1. CoAg in P-6m2: optB86b-vdW net magnetic moment μ 0.85 μB/atom
2. SnSi2Ge3 in I-4m2, +3% biaxial strain in the (001) plane: PET-OMAD-S (machine-learned potential) volume 24.1 A^3/atom
3. LiAg3O2 in Ibam: PET-OMAD-S+D3(BJ) (machine-learned potential) volume 13.0 A^3/atom [expt.: volume 14.10 Å³/atom (diffraction)]
4. Sc3GaN4 in Cmmm: MACE-MPA-0+D3(BJ) (machine-learned potential) formation energy -1.61 eV/atom
5. niccolite (NiAs), at 10 GPa: PBE volume 13.7 A^3/atom [expt.: NiAs (P63/mmc) at ambient pressure: volume 14.07 Å³/atom (diffraction)]
6. HfTaC2 in P4/mmm, on the lattice of TiTaC2: PBEsol N(E) within ~0.2 eV of E_F 0.249 states/eV per atom, mean carrier speed at the Fermi energy 8.314 10⁵ m/s
7. HfV3Se8 in P1: MACE-MPA-0 (machine-learned potential) (remark: without LO-TO splitting) highest Γ-point phonon frequency 217 cm⁻¹
8. γ′-TiCo3: PBEsol (remark: without LO-TO splitting) highest Γ-point phonon frequency 296 cm⁻¹
9. CaSrZr2O6 in P4/mmm: r2SCAN volumetric mass density 4.788 g/cm^3, average nearest-neighbor distance 2.230 Å, lattice parameter a 4.130 Å, c-axis lattice parameter 8.258 Å, mean Ca-site bond distance (CN = 12) 2.904 Å
10. K2Ge2PSb in P3m1: PW91 (remark: doubtful: it includes the strain energy of another functional's geometry) formation energy -0.27 eV/atom
11. ε-GaTe in P-6m2: rev-vdW-DF2 volume 30.7 A^3/atom [expt.: GaTe (C2/m): volume 29.94 Å³/atom (diffraction)]
12. SiC in P3m1: r2SCAN formation energy -0.36 eV/atom [expt.: SiC (3C, F-43m): formation enthalpy -62.7 kJ/mol (298 K)]
13. rock-salt VC in Fm-3m: r2SCAN lattice parameter a 4.148 Å, volumetric mass density 5.857 g/cm^3, average nearest-neighbor distance 2.074 Å [expt.: a = 4.18 Å (NaCl type), density 5.77 g/cm³ (face-centred cubic)]
14. rocksalt GeTe: HSE06 (remark: doubtful: the step to a band edge, which was taken from another method's bands, may not hold here) calculated E_gap 0.37 eV [expt.: GeTe (R3m): optical gap 0.8 eV (crystalline, approximate absorption edge, probably Burstein-shifted above the true gap)]
15. Cr3P in I-4: PBE (remark: doubtful) lattice parameter a 9.089 Å, c-axis lattice parameter 4.490 Å, volumetric mass density 6.696 g/cm^3, average nearest-neighbor distance 2.304 Å, shortest center-to-vertex distance in the Cr coordination polyhedron 2.295 Å, d_max from Cr to its first coordination shell 2.923 Å [expt.: a = 9.144, c = 4.567 Å (Fe3P type), density 6.501 g/cm³ (X-ray)]
16. HfVNi6 in P-6m2: MACE-MPA-0 (machine-learned potential) volume 12.1 A^3/atom